Calculated properties

Formula; Symmetry; System; Theory; Remark; Result; experiment
LuTiO3; Pnma; -; r2SCAN+U; -; heat of formation -3.56 eV atom⁻¹; -
1T-CrTe2; P-3m1; -; r2SCAN+rVV10; -; mean atomic volume 26.0 Å^3/atom; -
Ca3MgO4 (calcium magnesium oxide); Cmmm; Zn_{i} defect; the study of a defect (r2SCAN, against HSE06's band edges); -; "ΔHf of the defect at EF = E_VBM + Eg/2 in its most favorable growth limit 2.69 eV; formation energy of the interstitial with the Fermi level at midgap, referenced to the pure element 2.69 eV"; -
Nowotny–Juza lithium zinc phosphide; -; -; r2SCAN+rVV10; -; K0 72 GPa; -
stannite CdAg2GeSe4; -; -; HSE06 hybrid DFT; -; theoretical minimum vertical gap between the valence and conduction bands 0.88 eV; -
MgGaO(BO3); Pnma; -; r2SCAN+rVV10; -; K0 168 GPa; -
CsZnPO4; Pna21; -; HSE06 hybrid DFT; -; "theoretical minimum vertical gap between the valence and conduction bands 6.06 eV; theoretical band gap including spin-orbit coupling 6.06 eV"; -
Zr-Ti compound ZrTi2; P6/mmm; (30-31) face; r2SCAN meta-GGA; -; work function φ 3.21 eV; -
Ta5N6; P63/mcm; (11-23) surface; DFT (PBEsol); -; surface energy 2.36 J m⁻²; -
tetragonal trinickel phosphide; -; -; r2SCAN meta-GGA; -; mean atomic volume 10.6 Å^3/atom; volume 10.98 Å³/atom (diffraction)
defect chalcopyrite cadmium selenogallate; -; -; r2SCAN meta-GGA; -; high-frequency dielectric constant ε∞ (r2SCAN) 6.62; electronic permittivity 6.7 (in the basal plane)
MnGa26N27 (manganese gallium nitride); Fm-3m; (100) face; r2SCAN meta-GGA; -; work function φ 3.48 eV; -
Tl4PbTe3; I4/mcm; neutral Te vacancy, Te-rich; r2SCAN+rVV10; -; defect formation enthalpy ΔHf 2.20 eV; -
LaCa2GeN; P4/mmm; -; HSE06 hybrid DFT; -; "bulk modulus calculated with the HSE06 hybrid functional 70 GPa; G_HSE06 57 GPa; E (HSE06) 134 GPa"; -
TaV15P64; C2; -; r2SCAN meta-GGA; -; theoretical band gap 0.00 eV; -
rhombohedral perovskite lanthanum gallium oxide; -; (10-14) face; r2SCAN meta-GGA; on (10−14), O next to Ga and La, H to O; E_ads(dissociated H2O, adjacent fragments, r2SCAN) -1.56 eV; -
Ba-Ag compound BaAg; Pnma; -; r2SCAN meta-GGA; -; "G-modulus 12 GPa; Young's modulus E 30 GPa"; -
SiPN3; P21; -; the study of doping limits (r2SCAN, against HSE06's band edges); -; "n-type dopability limit below the conduction-band minimum (CBM) 2.30 eV; lowest Fermi level attainable by p-type doping, referenced to the VBM 2.00 eV"; -
Y-Mg-Co-Ni compound YMgCo2Ni2; Imm2; -; DFT (PBEsol); -; heat of formation -0.24 eV atom⁻¹; -
Ca4LiB3N6; Im-3m; -; HSE06 hybrid DFT; -; theoretical band gap 3.35 eV; -
MgHg2Cd2Se5 (magnesium mercury cadmium selenide); I-4m2; -; r2SCAN+rVV10; -; mean atomic volume 28.1 Å^3/atom; -
BaSr2In6O12 (barium strontium indium oxide); P-6; (11-21) face; r2SCAN meta-GGA; -; surface energy 1.18 J m⁻²; -
Sc8ZrN6 (scandium zirconium nitride); R-3; -; HSE06 hybrid DFT; -; theoretical band gap 0.00 eV; -
Co3Ge4 (cobalt germanide); C2/m; (10-1) face; r2SCAN meta-GGA; -; work function φ 4.33 eV; -